K₂N₂F (#12) | HSE06 hybrid DFT | average volume per atom 18.9 Å3/atom
Ni3Sn-type Ti₃In | GGA-PBEsol | D(E) averaged from about 0.2 eV below to about 0.2 eV above E_F 0.993 states/eV per atom
TiMo3Si2C6 (P3m1), +0.75% uniaxial strain along [0001] | r²SCAN+rVV10 | D(E) averaged from about 0.4 eV below to about 0.4 eV above E_F 0.415 states/eV per atom
NbSb₄ (#15) | DFT-LDA (remark: doubtful: it includes the strain energy of another functional's geometry) | formation energy from the elements 0.05 eV/atom
Sr3SSe2 (P-3m1) | DFT-LDA | direction-averaged hole mass m_h (harmonic mean) 0.440 m_e
TiRu₂PtAl₂ (#65) | r2SCAN meta-GGA | calculated density 9.925 g/cm^3 | avg. NN distance r_NN 2.591 angstrom | lattice parameter a 4.280 angstrom | b-axis lattice constant 12.52 angstrom | lattice parameter c 3.117 angstrom | average Pt-site bond length (8 nearest neighbors) 2.650 angstrom
In2B3N2Sb3 (Imm2) | r2SCAN meta-GGA (remark: doubtful) | D(E) averaged from about 0.2 eV below to about 0.2 eV above E_F 0.268 states/eV per atom
Mg₂LaAs₂ (#164) | GGA-PBEsol | formation energy from the elements -0.94 eV/atom
LiBeP (P4/nmm), +0.75% uniaxial strain along [001] | HSE06@PBE | calculated E_g (direct) 2.316 eV
AlCoRuNi (#47) | r2SCAN meta-GGA (remark: doubtful) | compression modulus 200 GPa
BaPbHf₂O₆ (#44) | RS-DDH+SOC | calculated band-gap energy 4.95 eV
Mg₃NbIr₄ (#123) | BEEF-vdW | average volume per atom 15.5 Å3/atom
MgScRu (#189) | optB86b-vdW | calculated band-gap energy 0.00 eV
Cu3Au-type PdCu₃, P = 3 GPa | DFT-LDA | average volume per atom 11.7 Å3/atom; vs observed: PdCu3 (Pm-3m) at ambient pressure: volume 12.56 Å³/atom (diffraction)
V2MoCr (F-43m) | MACE-MPA-0 (machine-learned potential) | average volume per atom 13.5 Å3/atom
InSbS₃ (#36) | HSE06+D3(BJ) | calculated E_g (direct) 1.758 eV
Cd3Zn4Se7 (R3m) | SevenNet-l3i5 (machine-learned potential) | average volume per atom 26.3 Å3/atom
WTaAl₂ (#65) | rev-vdW-DF2 (remark: doubtful: it includes the strain energy of another functional's geometry) | formation energy from the elements -0.05 eV/atom
Ba₂BeAs₂ (#36) | PET-MAD-S 1.6 (machine-learned potential) | Debye temperature derived from elastic moduli 222.5 K
LaWN₃ (#26) | GGA-PBEsol (remark: without LO-TO splitting) | ω_max(Γ) 947 cm-1
FeN (I4/mmm) | GGA-PBEsol | D(E) averaged from about 0.4 eV below to about 0.4 eV above E_F 1.137 states/eV per atom | largest normal-mode wavenumber at the simulation cell's Brillouin-zone center 413.5 cm-1 | maximum site-projected spin moment 1.949 μ_B
Ba4Te3O (Pm-3m) | GGA-PBEsol | lowest zone-center optical phonon frequency (negative if imaginary) -167.3 cm-1 | n_e − n_o 0.000
NbSeS₄ (#15) | r²SCAN+D3(BJ) | average volume per atom 22.8 Å3/atom
Si2O3 (P21/c) | GGA-PBEsol | calculated E_g (direct) 1.065 eV